Simulation summary

ordered Sn0.1Si0.4Ge0.5 (No. 8)
functional: DFT (PBEsol)
minimum first-shell coordination distance d_min of Ge: 2.392 Å
maximum distance from Ge to its first-shell neighbors: 2.623 Å

Ta (No. 229)
functional: LDA (VWN)+SOC
density of states within about 0.2 eV of the Fermi energy: 1.379 states/eV per atom
average electron speed at the Fermi level: 5.916 10⁵ m/s

Al2InP3 (No. 119)
functional: HSE06@PBE
calculated band-gap energy: 2.22 eV

B6N5P (No. 38)
functional: PBE+D3(BJ)
formation energy: -0.80 eV atom⁻¹

gamma-Si3N4 (Fd-3m)
functional: MACE-MPA-0 (machine-learned potential)
formation energy: -1.02 eV atom⁻¹
observed: formation enthalpy -776 kJ/mol, or -1.149 eV/atom (powder, oxide melt drop solution calorimetry)

FeO5SrY2 (No. 127)
functional: PBE+U
maximum local spin moment: 3.680 μ_B

wurtzite InP (No. 186), +1.5% [0001] uniaxial strain
functional: DFT (PBE)
average transverse strain: -0.302 %

cubic double perovskite MgO6Sr2W
functional: PET-MAD-S 1.6 (machine-learned potential)
mean atomic volume: 12.4 Å^3/atom

NaLiTa2O6 (R3), -1.5% uniaxial strain along [11-20]
functional: DFT (PBE)
calculated band-gap energy: 3.34 eV

BaCdFeH6 (No. 216)
functional: DFT (PBEsol)
formation energy: -0.19 eV atom⁻¹

InGaAs2 (Cm), Cm order with 44% unlike pairs
functional: PW91
remark: doubtful: it includes the strain energy of another functional's geometry
relative energy vs. the Cm ordering with 61% heteroatomic pairs: 9.332 meV per atom

Li2MgO7Sb2 (No. 139), at 12 GPa
functional: PBE+D4
calculated direct band gap: 1.956 eV

MgO6V2 (No. 12), +1.6% [100] uniaxial strain
functional: DFT (PBEsol)
remark: doubtful
average electron effective mass: 2.76 mₑ

Ge2SiTa (No. 115)
functional: r2SCAN meta-GGA
remark: without LO-TO splitting
highest Γ-point phonon frequency: 327 1/cm

NbSe5Ta (No. 6)
functional: TPSS
calculated band-gap energy: 0.00 eV

ordered Ga0.4Al0.6P0.4As0.6 (No. 44), biaxially strained by -2% in the (100) plane
functional: DFT (PBE)
average electron effective mass: 0.35 mₑ

ordered W0.5Mo0.5S1.5Te0.5 (No. 156), biaxially strained by +1.5% in the (0001) plane
functional: PBE0@PBE
calculated direct band gap: 2.221 eV

Pt2S3Se3Sn (No. 156), +0.75% [11-20] uniaxial strain
functional: DFT-LDA
calculated direct band gap: 0.795 eV

Ge2O6Sn (No. 1), ordering with P1 symmetry, 67% of pairs unlike
functional: DFT (PBE)
mean atomic volume: 15.6 Å^3/atom

Co2O7Si2 (No. 15)
functional: PBE+U
total magnetic moment per atom: 0.00 μ_B/atom

low cristobalite (O2Si), -1% [001] uniaxial strain
functional: HSE06@PBE
calculated direct band gap: 7.333 eV
observed: unstrained O2Si (P42/mnm): optical gap 8.75 eV (single crystal, 290 K, optical absorption threshold)

Na3LiS4 (P-3m1)
functional: mBJ
remark: doubtful
harmonic mean of the directional hole effective masses: 1.700 mₑ

AgLiNbO6Ta (No. 5)
functional: optB88-vdW
calculated direct band gap: 2.558 eV

Ca2P (No. 166), biaxially strained by -0.5% in the (0001) plane
functional: DFT-LDA
density of states within about 0.2 eV of the Fermi energy: 0.622 states/eV per atom
average electron speed at the Fermi level: 2.891 10⁵ m/s
E_strain: 0.200 meV per atom
direction-averaged in-plane stress σip (positive for tension): -0.376 GPa

Pb2Ge2C (Cm), on the lattice of Sn2Ge2C
functional: RPBE
remark: doubtful
density of states within about 0.2 eV of the Fermi energy: 0.308 states/eV per atom

LaNi2Rh2Sm (No. 44), same cell size and shape as SmLaRh2Pt2
functional: DFT (PBEsol)
average nearest-neighbor distance: 2.833 Å
average of the 6 shortest interatomic distances from the Ni site: 2.690 Å

O5TiW (No. 51)
functional: DFT (PBE)
remark: doubtful
harmonic mean of the directional hole effective masses: 2.079 mₑ

Cr2Cl3I3 (Amm2), on the lattice of Ti2Cl3I3
functional: HSE03
calculated band-gap energy: 1.62 eV

YSc5In2N8 (R3m)
functional: SevenNet-l3i5+D3(BJ) (machine-learned potential)
frequency of the lowest Γ-point optical mode (negative values denote imaginary frequencies): 62.15 1/cm

ordered Ba0.5Sr0.5HfO3 (No. 225), biaxially strained by +1.6% in the (110) plane
functional: r2SCAN meta-GGA
calculated direct band gap: 4.042 eV

CdCuO2 (No. 160)
functional: MACE-MPA-0 (machine-learned potential)
mean atomic volume: 14.2 Å^3/atom

CuFNSc (No. 156)
functional: HSEsol
calculated direct band gap: 3.179 eV